Computed values

Al4NPSb2 [R3m] by GGA-PBEsol => average volume per atom 22 Å^3/atom
TaVO5 [Pmn21] by PBEsol+U => average volume per atom 13 Å^3/atom [experiment: TaVO5 (Pnma): volume = 16.19 Å³/atom (diffraction)]